DFT results

Compound  Space group  Theory  Result  experimental value
RbTiO(AsO4)  Pna21, no. 33  revPBE+D3  volume per atom 15.2 Å³ per atom  volume 14.89 Å³/atom (295 K, diffraction)
chalcopyrite AgGaSe2  I-42d, no. 122  BLYP  aggregate shear modulus 17.7 GPa; Young's modulus (isotropic average) 46.5 GPa; aggregate Poisson's ratio 0.313; elastic stiffness constant C11 58.7 GPa; elastic stiffness constant C12 33.8 GPa; elastic stiffness constant C13 34.0 GPa  C11 80.1 GPa (inelastic neutron scattering), C12 51.6 GPa (inelastic neutron scattering), C13 52.6 GPa (inelastic neutron scattering)